Calculated properties

A neutral oxygen interstitial defect (O_i) in hexagonal molybdenum mononitride (No. 194) (biaxial ε∥ = -0.8% on (0001), 32 atoms/cell) was studied in optB88-vdW, where its density of states within about 0.4 eV of the Fermi level equals 0.402 states/eV per atom.
Within PBE, a neutral nitrogen-site vacancy (VN) in hexagonal TaMoN2 (No. 194) (32-atom supercell, elemental reference states) is found to have a formation energy of 2.9 eV.
Within PBEsol, MoCrC2 (P-3m1) is found to have a volume of 9 Å³ per atom.
Within PBE, trigonal Tl2TiF6 (No. 164) is found to have a volume of 18 Å³ per atom.
The (11-20) facet of trigonal Pb3C2Ge (No. 156) (6.0-Å-thick slab) was studied in PBE, where its mean distance to the nearest neighbour equals 2.193 Å, its distance between the film's outermost nuclei equals 5.442 Å and its shortest distance between two atoms equals 1.283 Å.
Within PBEsol+U, tetragonal ordered Ba0.5Sr0.25Ca0.25TiO3 (No. 139) (remark: doubtful: it includes the strain energy of another functional's geometry) is found to have an energy of mixing from BaSrTi2O6 and BaCaTi2O6 in the P4/mmm structure of 0.135 meV/atom.
Within PBEsol, monoclinic In4Ga2As2PSb3 (No. 5) is found to have a formation energy of -0.1 eV per atom.
Within PBEsol, a sheet of TiGaCl6 (R3) (1 layer) (remark: doubtful: it includes the strain energy of another functional's geometry) is found to have a formation energy of -1.4 eV per atom.
Within HSE06, the (11-20) facet of trigonal Ga2BAs3 (No. 156) (7.7-Å-thick slab) is found to have an ionization energy of 5.4 eV.
The (010) facet of orthorhombic ordered W0.5Mo0.5 (No. 65) (11.1-Å-thick slab) was studied in SevenNet-0 (machine-learned potential), where its surface energy equals 3.0 J/m².
Within rVV10, a two-dimensional (2D) nanosheet of monoclinic ordered ThSe0.5S2.5 (No. 6) (2-layer slab) (remark: doubtful) is found to have an electron affinity of 4.9 eV.
Within PBE+D3(BJ), beta-vanadium pentoxide is found to have a computed widest gap near the Fermi level of 1.456 eV and a computed gap between filled and empty levels of 1.456 eV. In the lab, V2O5 (Pmmn) shows a band gap of 2.34 eV.
The (001) facet of rutile vanadium dioxide (6.8-Å-thick slab) was studied in PBEsol, where its work function equals 4.5 eV. In the lab, VO2 (P21/c) shows a work function of 4.81 eV.
hcp Ru (P63/mmc) was studied in WC, where its density of states within about 0.2 eV of the Fermi level equals 0.829 states/eV per atom and its mean Fermi velocity equals 6.354 10⁵ m/s.
Within r²SCAN+D4, a sheet of Ga2TeSe (R3m) (1 layer) (remark: doubtful) is found to have an electron affinity of 3.6 eV.
In2AgAu5O4 (Pm) was studied in r2SCAN, where its computed band gap equals 0.0 eV.
Within PBE, orthorhombic ordered Hf0.25Zr0.25Ti0.5O2 (No. 44) is found to have a mean distance from Hf to its 6 nearest neighbours of 2.083 Å.
A neutral Sb-on-Cd antisite in a sheet of Cd2SbPS6 (30-atom cell) was studied in RPBE, where its computed widest gap near the Fermi level equals 0.969 eV and its computed gap between filled and empty levels equals 0.000 eV.
orthorhombic alumina (No. 60) was studied in PBEsol, where its lattice constant a equals 7.050 Å, its lattice constant b equals 4.830 Å, its lattice constant c equals 4.966 Å, its density equals 4.005 g/cm³, its mean distance to the nearest neighbour equals 1.871 Å and its shortest distance between two atoms equals 1.863 Å. As measured, Al2O3 (phase not stated) has a density of 4 g/cm³ (300 K).
A vanadium-for-silicon substitution (site 1 of 2) in rhombohedral ordered Mg0.5Zn0.5SiO3 (No. 146) (25% V substitution) was studied in PBEsol, where its net spin moment of the cell equals 1 μB and its largest spin moment on one atom equals 0.771 μB.
orthorhombic iron monoboride (No. 63) was studied in PBE, where its magnetic moment equals 0.7 μB per atom. Experimentally, FeB (Pnma) has a saturation moment per atom of 0.549 μB (powder, magnetometry).
The (11-20) surface of WSiC2 (P3m1) (9.3 Å film) was studied in PBE, where its density of states within about 0.2 eV of the Fermi level equals 0.346 states/eV per atom.
monoclinic SnGe2N4 (No. 11) was studied in PBE+D3, where its computed smallest direct gap equals 0.981 eV.
Within rev-vdW-DF2, a neutral selenium-site vacancy (VSe) (site 3 of 3) in trigonal ordered WSe1.5Te0.5 (No. 156) (calculated in a cell of 24 atoms) is found to have a mean outward shift of the defect site's first shell of neighbours of -0.076 Å and a largest shift of a host atom of 0.089 Å.
A neutral sulfur antisite on the selenium site (SSe) in orthorhombic ordered GaSe0.25S0.75 (No. 44) (calculated in a cell of 32 atoms) was studied in PBE+D3(BJ), where its mean outward shift of the defect site's first shell of neighbours equals -0.031 Å and its largest shift of a host atom equals 0.032 Å.
Within PBE, the (11-20) facet of rhombohedral Mg2BeCd2Te5 (No. 160) (9.0-Å-thick slab) is found to have a computed band gap of 1.9 eV.
A neutral sulfur-site vacancy (VS) (next to 3 Ti) in trigonal ordered Zr0.5Ti0.5SSe (No. 156) (-3% biaxial (0001) strain, 24-atom supercell, elemental reference states) was studied in SevenNet-l3i5+D3(BJ) (machine-learned potential), where its formation energy equals 2.9 eV.
A neutral hydrogen-site vacancy (VH) in ε-hafnium dihydride (No. 139) (calculated in a cell of 24 atoms) was studied in r2SCAN, where its density of states within about 0.4 eV of the Fermi level equals 0.197 states/eV per atom.
A neutral antimony antisite on the arsenic site (SbAs) (site 6 of 7) in monoclinic ordered AlAs0.875Sb0.125 (No. 6) (calculated in a cell of 32 atoms) was studied in LDA, where its computed widest gap near the Fermi level equals 1.042 eV and its computed gap between filled and empty levels equals 1.042 eV.
A cadmium-for-aluminum substitution (CdAl) (next to 12 Al) in tetragonal CuAl3 (No. 123) (1 out of 24) was studied in PBEsol, where its density of states within about 0.4 eV of the Fermi level equals 0.350 states/eV per atom.
spinel zinc indate was studied in SevenNet-0 (machine-learned potential), where its longitudinal speed of sound in a polycrystal equals 5.566 km/s, its transverse speed of sound in a polycrystal equals 2.730 km/s and its elastic Debye temperature equals 385.7 K.
C15 ZrW2 was studied in SCAN, where its density of states within about 0.4 eV of the Fermi level equals 0.475 states/eV per atom.